## orthorhombic AlSbSiO6 in Pna2_1
r2SCAN+rVV10 results
volume: 10 Å³ per atom

## triclinic FeCN3H6Se2 in P-1
the RPA on the spins' coupling (on r2SCAN+U's orbitals) results
lead of parallel spins by the RPA: -526 meV per magnetic atom

## tetragonal Be8SiC5 in I-4m2
r2SCAN meta-GGA results
net moment: 0.0 μB per atom

## Cs3CI2 in R-3c
r2SCAN meta-GGA results
net moment: 0.0 μB per atom

## distorted 1T-niobium ditelluride
r2SCAN+rVV10 results
volume: 27 Å³ per atom
experiment: volume = 26.20 Å³/atom (diffraction)

## orthorhombic MnZrSe3 in Fddd
r2SCAN+rVV10 results
net moment: 0.0 μB per atom

## cubic ZrRuSe in F-43m
derived from ABINIT (r2SCAN) and from the RPA on formation and cohesion (on r2SCAN's orbitals) results
excess of the RPA's formation energy over the functional's: 0.08 eV per atom

## LiCuO2 in Fd-3m
r2SCAN+U results
largest atomic moment: 0.99 μB
magnetisation: 0.68 T
lead of parallel spins over the best other order: 23 meV per magnetic atom

## monoclinic GeTeSe4 in P2_1/m
r2SCAN+rVV10 results
calculated band gap: 0.1 eV

## monoclinic CoInIrS4 in C2/m
r2SCAN+rVV10 results
energy of formation: -0.5 eV per atom

## orthorhombic Co3B (tricobalt boride) in Cmcm
r2SCAN meta-GGA results
volume: 9 Å³ per atom
experiment: Co3B (Pnma): volume = 9.54 Å³/atom (diffraction)

## monoclinic BaZnSbTe4 in P2/c
r2SCAN meta-GGA results
calculated band gap: 0.6 eV

## hexagonal Ag3PtSbTe4 in P6_3/mmc
r2SCAN+rVV10 results
volume: 26 Å³ per atom

## triclinic La2Fe2GaGe3 in P1
r2SCAN meta-GGA results
bulk modulus: 84 GPa

## monoclinic SrZnTe2 in Cc, spin-restricted
r2SCAN meta-GGA results
calculated least direct gap: 1.57 eV

## hexagonal Mo9Mn3C4 in P6_3/mmc
r2SCAN meta-GGA results
density: 8.49 g/cm³
energy above competing phases: 159 meV/atom
cohesive energy: 5.62 eV/atom
states at Fermi level: 0.57 per eV per atom

## rhombohedral Cr2GaC (chromium gallium carbide) in R-3m
r2SCAN meta-GGA results
volume: 12 Å³ per atom

## orthorhombic LaYMn2As2Te2 in Pmm2
HSE06 hybrid DFT results
calculated band gap: 0.6 eV

## trigonal TiIrO4 in P-3m1
r2SCAN meta-GGA results
remark: the magnetic order is undecided
largest atomic moment: 0.08 μB
magnetisation: 0.03 T
size of the spin polarisation at Fermi level: 1 %
lead of parallel spins over the best other order: 0.0 meV per magnetic atom

## orthorhombic Mn2Rh2H in Cmce
r2SCAN meta-GGA results
density: 8.77 g/cm³
energy above competing phases: -16 meV/atom
cohesive energy: 4.29 eV/atom
states at Fermi level: 0.34 per eV per atom

## monoclinic Cr12O17 in C2, double counting: following, bands: r2scan, kelvin: 600
r2SCAN+DMFT at 600 K, paramagnetic results
paramagnet's largest lasting local moment along one axis by DMFT: 3.08 μB

## triclinic Cu2Hg2SnO5 in P-1
r2SCAN+U+rVV10 results
density: 8.32 g/cm³
energy above competing phases: 133 meV/atom

## tetragonal TaV2Al in P4/mmm
r2SCAN meta-GGA results
net moment: 0.0 μB per atom

## monoclinic arsenic triselenide
r2SCAN+D4 results
shear modulus: 12 GPa
Young's modulus: 30 GPa
experiment: As2Se3 (amorphous): shear modulus = 7 GPa; As2Se3 (amorphous, glass): Young's modulus = 18.3 GPa

## monoclinic SrSc2TiS6 in C2/c
r2SCAN meta-GGA results
density: 2.87 g/cm³
energy above competing phases: 13 meV/atom
cohesive energy: 5.28 eV/atom

## NiN2O2F4 in P21/c
HSE06 hybrid DFT results
calculated band gap: 2.8 eV

## zircon-type scandium vanadate in I4_1/amd
the RPA on the bulk modulus (on r2SCAN's orbitals) results
bulk modulus by the RPA: 167 GPa
experiment: bulk modulus = 178 GPa (zircon, 300 K, high-pressure powder XRD)

## monoclinic CuMnS4 in P2_1/c
r2SCAN meta-GGA results
largest atomic moment: 4.11 μB
magnetisation: 0.47 T
size of the spin polarisation at Fermi level: 70 %
lead of parallel spins over the best other order: 19 meV per magnetic atom

## carbon dioxide-V
HSE06 hybrid DFT results
calculated least direct gap: 10.11 eV

## hexagonal LaHg2 in P6_3/mmc
r2SCAN meta-GGA results
bulk modulus: 62 GPa

## rhombohedral HfFe3 in R-3m
r2SCAN meta-GGA results
net moment: 1.5 μB per atom

## hexagonal WAl2As4 in P6_3/mmc
r2SCAN+rVV10 results
volume: 21 Å³ per atom